formula  symmetry  system  method  remark  result  experiment
Tl₂Te  Cmcm  -  hybrid DFT (HSE06)  -  calculated band gap Eg 0.00 eV  -
Hf₂Nb₂TiC₅  R3m  neutral v_Hf defect (site 2 of 2), 40-atom cell, chemical potentials of the pure elements  hybrid DFT (HSE06)  doubtful: it includes the strain energy of another functional's geometry  defect formation energy 7.13 eV  -
PbGe₃STe₃  Cm  -  DFT (LDA)  -  average volume per atom 25.8 Å^3/atom  -
Pt2PdSi4  R-3m  Ir substituting for Pt, 1 in 8  hybrid DFT (HSE06)  doubtful: it includes the strain energy of another functional's geometry  energy of substitution -0.14 eV  -
RuPdGaAl  F-43m  Si_Ga defect, 1-in-8 replacement  OFR2  -  D(E) averaged from about 0.4 eV below to about 0.4 eV above EF 0.411 states/eV per atom  -
Fe₂PtNi  I4/mmm  neutral v_Pt defect, simulation box of 32 atoms  r2SCAN+rVV10  -  D(E) averaged from about 0.4 eV below to about 0.4 eV above EF 0.630 states/eV per atom; near-EF spin polarization -60.14 %; highest spin moment of any atom 3.136 μ_B  -
FrAgS  Cmcm  (010) surface plane, film 13.7 angstroms in thickness  r2SCAN+SOC  -  IP 3.64 eV  -
CaTl₂Br₄  C2/m  (100) surface plane, film 12.2 angstroms in thickness  r2SCAN+SOC  doubtful: it includes the strain energy of another functional's geometry  E_surf 0.08 J/m²  -
B2 NiAl  Pm-3m  Cr substituting for Ni, 6.25% Cr  OFR2  doubtful: the cell isn't fully relaxed  D(E) averaged from about 0.4 eV below to about 0.4 eV above EF 0.508 states/eV per atom; near-EF spin polarization -10.33 %; net spin magnetisation per cell 2.328 μ_B; highest spin moment of any atom 2.272 μ_B  -
MgCdZn₆S₈  P-42m  neutral v_S defect (next to 1 Mg and 3 Zn), simulation box of 32 atoms  DD-r2SCANH  -  calculated widest DOS gap near the Fermi level EF 3.320 eV; calculated E_LUMO − E_HOMO 3.320 eV  -
B2 PdAl  -  -  mBEEF  -  D(E) averaged from about 0.4 eV below to about 0.4 eV above EF 0.321 states/eV per atom  -
Na₃Sr₃La₃O₂F₁₆  P1  middle dopant–dopant configuration  hybrid DFT (HSE06)  -  calculated widest DOS gap near the Fermi level EF 3.909 eV; calculated E_LUMO − E_HOMO 3.439 eV; net spin magnetisation per cell 2 μ_B; highest spin moment of any atom 0.916 μ_B; E_int of the pair (< 0 for attraction) 0.005 eV  -
FePbO3  R-3  -  r2SCAN+rVV10  -  D(E) averaged from about 0.2 eV below to about 0.2 eV above EF 0.413 states/eV per atom; near-EF spin polarization -100 %; highest spin moment of any atom 1.719 μ_B  FePbO3 (charge-ordered orthorhombic perovskite superstructure, Cmcm): ordered moment = 3.8 μB (for Fe, 2 K, neutron powder diffraction)
YbNi₂P₂  I4/mmm  (100) surface plane, film 7.7 angstroms in thickness  DFT (r2SCAN)  -  E_surf 1.57 J/m²  -
ZrAl₂Si  I4/mmm  (100) surface plane, film 7.7 angstroms in thickness  r2SCAN+rVV10  -  D(E) averaged from about 0.2 eV below to about 0.2 eV above EF 0.380 states/eV per atom  -
Cs₂CaCd₂Te₄  P-1  Rb_Cs defect, 1-in-8 replacement  r2SCAN+rVV10+SOC  doubtful: it includes the strain energy of another functional's geometry  energy of substitution 0.19 eV  -
Ag₆BiAsO₈  R3  -  WC  doubtful: it includes the strain energy of another functional's geometry  ΔHf -0.42 eV/atom  -
CdZn7S6Se2  P3m1  neutral Zn vacancy (site 4 of 7), 48-atom cell  DFT (r2SCAN)  -  average outward displacement of the defect's nearest neighbors -0.027 Å; maximum atomic displacement in the host lattice 0.186 Å  -
AuSn5P4  I4/mmm  -  r2SCAN+SOC  doubtful: it includes the strain energy of another functional's geometry  ΔHf -0.01 eV/atom  -
Nb₂CuC  P6₃/mmc  W_Nb defect, 1-in-16 replacement  SOGGA  -  D(E) averaged from about 0.4 eV below to about 0.4 eV above EF 0.651 states/eV per atom  -
Cd₄ZnSeTe₄  R3m  -  hybrid DFT (HSE06)  -  calculated lowest direct bandgap 1.275 eV  -
Sc6PtSe5  C2/m  -  DFT-PBEsol  -  elastic Debye temperature θD 348.9 K  -
Chevrel-phase SrMo₆Se₈  -  Cr_Mo defect, 1-in-12 replacement  HISS  doubtful: the cells may differ in a second way, such as a distortion that only some of them made, so their differences needn't come from the stated change  D(E) averaged from about 0.4 eV below to about 0.4 eV above EF 0.230 states/eV per atom  -
Ba₂CaAu  P4/mmm  -  DFT-PBEsol  -  D(E) averaged from about 0.4 eV below to about 0.4 eV above EF 1.019 states/eV per atom  -
LiBeAs  P63mc  (11-20) surface, 7.7 Å film  rev-vdW-DF2  doubtful: it includes the strain energy of another functional's geometry  E_surf 0.96 J/m²  -
HfPo  P6₃/mmc  -  WC  -  D(E) averaged from about 0.4 eV below to about 0.4 eV above EF 0.418 states/eV per atom  -
MgZn₂Hg₂S₃Se₂  C2  -  hybrid DFT (HSE06)  -  average volume per atom 24.1 Å^3/atom  -
ZrTaSn₂Se₈  P2/m  -  r2SCAN+D3(BJ)  -  D(E) averaged from about 0.4 eV below to about 0.4 eV above EF 0.222 states/eV per atom  -
TiV₂Mo  -  (110) slab, thickness ~9 Å, Zr replacing the outermost Ti atoms  HISS  -  calculated band gap Eg 0.00 eV  -
Fr₂ZnTe₂  C2/c  As_Te defect, 1-in-12 replacement  DFT (r2SCAN)  -  energy of substitution 1.93 eV  -
PdTeO₃  P2₁/m  2D slab, 1L nanosheet  r2SCAN+rVV10  -  CBM depth below vacuum 3.46 eV  -
Ru₂CoAl₃  P4/nmm  neutral Ru_Al defect (8-fold site), simulation box of 24 atoms  DFT (r2SCAN)  -  D(E) averaged from about 0.4 eV below to about 0.4 eV above EF 0.494 states/eV per atom; near-EF spin polarization 1.11 %; highest spin moment of any atom 1.328 μ_B  -